Calculated properties

Compound; Space group; Case; measured; Functional; Result
SeOCl₂; No. 11; -; -; HSE06+D3; "theoretical smallest direct gap 4.718 eV; shear modulus (Hill average) 3.79 GPa; Young's modulus (Hill average) 9.30 GPa; Poisson's ratio (Hill average) 0.226"
SiO2; Cc; +1.5% biaxial strain in the (001) plane; unstrained SiO2 (P42/mnm): optical gap 8.75 eV (single crystal, 290 K, optical absorption threshold); r2SCAN0; theoretical smallest direct gap 8.412 eV